formula, symmetry, case, method, result, lab value
MgSiN2, R3m, +1.5% biaxial strain in the (0001) plane, DFT (PBE), unit cell dimension a 3.145 Å; unit-cell parameter c 15.90 Å; ρ 2.941 g/cm3; mean nearest-neighbour (NN) spacing 1.805 Å; shortest Si nearest-neighbour distance 1.649 Å; largest Si–ligand distance in the first coordination shell 1.649 Å, "unstrained MgSiN2 (Pna21): density = 3.12 g/cm³ (X-ray density, X-ray powder diffraction)"
Ga2InP3, P3m1, -2.25% biaxial strain in the (0001) plane, DFT (r2SCAN), unit cell dimension a 3.868 Å; unit-cell parameter c 9.845 Å; ρ 4.519 g/cm3; mean nearest-neighbour (NN) spacing 2.372 Å; shortest In nearest-neighbour distance 2.463 Å; largest In–ligand distance in the first coordination shell 2.541 Å, -
Hf2ZrTi2N5, R3m, +1.5% biaxial strain in the (0001) plane, DFT (LDA), unit cell dimension a 3.138 Å; unit-cell parameter c 37.33 Å; ρ 9.608 g/cm3; mean nearest-neighbour (NN) spacing 2.184 Å; shortest Hf nearest-neighbour distance 2.205 Å; largest Hf–ligand distance in the first coordination shell 2.238 Å, -
Al4Zr2C5, No. 166, -, DFT (r2SCAN), unit cell dimension a 3.341 Å; unit-cell parameter c 41.00 Å; ρ 4.405 g/cm3; mean nearest-neighbour (NN) spacing 2.090 Å; shortest Al nearest-neighbour distance 1.936 Å; largest Al–ligand distance in the first coordination shell 2.158 Å, -
Ru3Ni3P4, No. 25, -, DFT (PBE), unit cell dimension a 3.311 Å; cell length b 6.615 Å; unit-cell parameter c 5.961 Å; ρ 7.673 g/cm3; mean nearest-neighbour (NN) spacing 2.256 Å; shortest P nearest-neighbour distance 2.194 Å, -
HfMoP2, Imm2, -1.6% uniaxial strain along [001], DFT (PBE), unit cell dimension a 3.274 Å; cell length b 3.440 Å; unit-cell parameter c 11.39 Å; ρ 8.709 g/cm3; mean nearest-neighbour (NN) spacing 2.503 Å; shortest Hf nearest-neighbour distance 2.583 Å, -
CaY2CrO6, No. 148, external pressure of 8 GPa, DFT (PBEsol), unit cell dimension a 5.601 Å; unit-cell parameter c 12.94 Å; ρ 5.186 g/cm3; mean nearest-neighbour (NN) spacing 1.981 Å; shortest Ca nearest-neighbour distance 2.216 Å; largest Ca–ligand distance in the first coordination shell 2.216 Å, -
Y3TaO7, No. 20, -, DFT (PBEsol), unit cell dimension a 7.465 Å; cell length b 10.44 Å; unit-cell parameter c 7.398 Å; ρ 6.448 g/cm3; mean nearest-neighbour (NN) spacing 2.088 Å, "a = 7.424, b = 10.476, c = 7.452 Å (diffraction, on the paper's own axes)"
δ-tungsten mononitride, No. 187, external pressure of 4 GPa, DFT (PBE), unit cell dimension a 2.856 Å; unit-cell parameter c 2.897 Å; ρ 16.06 g/cm3; mean nearest-neighbour (NN) spacing 2.194 Å; shortest W nearest-neighbour distance 2.194 Å; largest W–ligand distance in the first coordination shell 2.194 Å, "WN (delta, hexagonal, P-6m2) at ambient pressure: a = 2.893, c = 2.826 Å; WN (hexagonal, P-6m2) at ambient pressure: density = 15940 kg/m³"
Cd3SbAs, No. 67, external pressure of 3 GPa, DFT (PBEsol), unit cell dimension a 7.658 Å; cell length b 10.20 Å; unit-cell parameter c 6.451 Å; ρ 7.037 g/cm3; mean nearest-neighbour (NN) spacing 2.704 Å; shortest Cd nearest-neighbour distance 2.642 Å, -
W2S3Se, No. 156, -, PBE+D3(BJ), unit cell dimension a 3.184 Å; unit-cell parameter c 12.29 Å; ρ 8.352 g/cm3; mean nearest-neighbour (NN) spacing 2.430 Å; shortest Se nearest-neighbour distance 2.527 Å; largest Se–ligand distance in the first coordination shell 2.527 Å, -
1T-platinum diselenide, -, -1% isotropic strain within the (0001) plane, PBE+D3(BJ), unit cell dimension a 3.734 Å; unit-cell parameter c 4.890 Å; ρ 9.928 g/cm3; mean nearest-neighbour (NN) spacing 2.518 Å; shortest Se nearest-neighbour distance 2.518 Å; largest Se–ligand distance in the first coordination shell 2.518 Å, "unstrained PtSe2 (Cd(OH)2 type, P-3m1): a = 3.728, c = 5.081 Å (293 K, X-ray powder diffraction); unstrained PtSe2 (P-3m1): density = 9.53 g/cm³"
η-Hf3N2, No. 166, -1% [0001] uniaxial strain, DFT (PBE), unit cell dimension a 3.227 Å; unit-cell parameter c 23.10 Å; ρ 13.48 g/cm3; mean nearest-neighbour (NN) spacing 2.268 Å; shortest N nearest-neighbour distance 2.258 Å; largest N–ligand distance in the first coordination shell 2.284 Å, "unstrained Hf3N2 (ε, R-3m): a = 3.206, c = 23.26 Å (X-ray powder diffraction)"
titanium trisulfide (TiS3), No. 11, +0.75% isotropic strain within the (001) plane, PBE+D3(BJ), unit cell dimension a 4.934 Å; cell length b 3.400 Å; unit-cell parameter c 8.639 Å; ρ 3.326 g/cm3; mean nearest-neighbour (NN) spacing 2.249 Å; shortest Ti nearest-neighbour distance 2.455 Å, "TiS3 (P21/m): a = 4.968, b = 3.401, c = 8.81 Å (295 K, powder X-ray diffraction, on the paper's own axes); unstrained TiS3 (P21/m): density = 3.22 g/cm³ (pycnometry)"
NaMnFeF6, No. 150, -, PBE+U, unit cell dimension a 9.190 Å; unit-cell parameter c 5.080 Å, "a = 9.041, c = 5.004 Å (295 K)"
CaPd2As2, No. 139, +3% isotropic strain within the (001) plane, DFT (PBEsol), unit cell dimension a 4.409 Å; unit-cell parameter c 9.816 Å; ρ 7.010 g/cm3; mean nearest-neighbour (NN) spacing 2.657 Å; shortest Ca nearest-neighbour distance 3.299 Å; largest Ca–ligand distance in the first coordination shell 3.354 Å, "unstrained CaPd2As2 (I4/mmm): a = 4.299, c = 10.102 Å"